Calculations on wurtzite BN with r2SCAN+D3(BJ)-ATM yield a computed minimum direct band gap of 9.018 eV. Experiment gives BN (hexagonal (layered), P63/mmc) a smallest direct gap of 6.42 eV (film, 300 K, photocurrent excitation spectroscopy).

With PBE, we obtain for orthorhombic TiIrO₄ [Pmmm] (+1% uniaxial strain along [010]) a volume per atom of 11 Å^3/atom.

With PBEsol, we obtain for Ga2AlN3 [Cmc21] an a of 3.158 Å, a b lattice parameter of 16.40 Å, a c-axis length of 5.127 Å, a crystal density of 5.216 g/cm^3, a mean nearest-neighbour distance of 1.909 Å and a shortest Al nearest-neighbour distance of 1.887 Å.

With PBEsol, we obtain for PdNiSi2 [Pmc21] a formation energy per atom of -0.6 eV/atom.

With PBEsol, we obtain for rhombohedral Al₂AsSb [R3m] an a of 4.188 Å, a c-axis length of 20.57 Å, a crystal density of 3.995 g/cm^3, a mean nearest-neighbour distance of 2.518 Å, a shortest As nearest-neighbour distance of 2.466 Å and a maximum first-shell bond length around arsenic of 2.528 Å.

Calculations on rhombohedral Li₂CoMn₃O₈ [R3m] (-1% biaxial strain in the (0001) plane) with BLYP+U yield a computed electronic band gap of 1.1 eV.

With PBE+rVV10L, we obtain for trigonal TiSSe [P3m1] (remark: doubtful: it includes the strain energy of another functional's geometry) a formation energy per atom of -1.2 eV/atom.

Calculations on orthorhombic CrB₄ [Immm] (+1% biaxial strain in the (010) plane) with PET-OMAD-S (machine-learned potential) yield a total energy per atom referenced to zero strain of 3.268 meV atom⁻¹ and an average in-plane stress (σxx + σyy)/2 (tensile > 0) of 7.159 GPa.

With PBEsol, we obtain for monoclinic NaBiO₃ [C2/m] a volume per atom of 15 Å^3/atom. Measurements on NaBiO3 (R-3) find a volume of 14.30 Å³/atom (diffraction).

With PET-OMAD-S (machine-learned potential), we obtain for SnSb [P4/mmm] (-0.75% uniaxial strain along [110]) a total energy per atom referenced to zero strain of 0.190 meV atom⁻¹ and a uniaxial tensile stress (negative in compression) of -0.298 GPa.

With LDA, we obtain for black As a density of states within about 0.2 eV of the Fermi energy of 0.104 states/eV per atom.

With PET-MAD-S 1.6+D3(BJ) (machine-learned potential), we obtain for trigonal InGa₂As₃ [P3m1] (+0.8% biaxial strain in the (10-10) plane) (remark: without LO-TO splitting) a highest Γ-point phonon frequency of 253 cm^-1.

With PET-OMat-S (machine-learned potential), we obtain for TiCoNiSi3 [R3m] (-1% biaxial strain in the (0001) plane) a total energy per atom referenced to zero strain of 2.534 meV atom⁻¹ and an average in-plane stress (σxx + σyy)/2 (tensile > 0) of -2.983 GPa.

With PBEsol, we obtain for scheelite-type AgReO₄ an a of 5.341 Å, a c-axis length of 11.32 Å, a crystal density of 7.366 g/cm^3 and a mean nearest-neighbour distance of 1.874 Å. Measurements on it find a = 5.366, c = 11.845 Å (powder XRD) and a density of 6.933 g/cm³.

With r2SCAN, we obtain for monoclinic Ni₇AuIn₄ [P2/m] (+3% shear strain between [100] and [010]) a mean nearest-neighbour distance of 2.565 Å, a shortest In nearest-neighbour distance of 2.514 Å and a maximum first-shell bond length around indium of 3.340 Å.

Calculations on monoclinic MnC₂O₆ [P2₁/c] (spins ferromagnetic) with LDA yield a largest single-site spin moment (m_max) of 2.516 Bohr magnetons.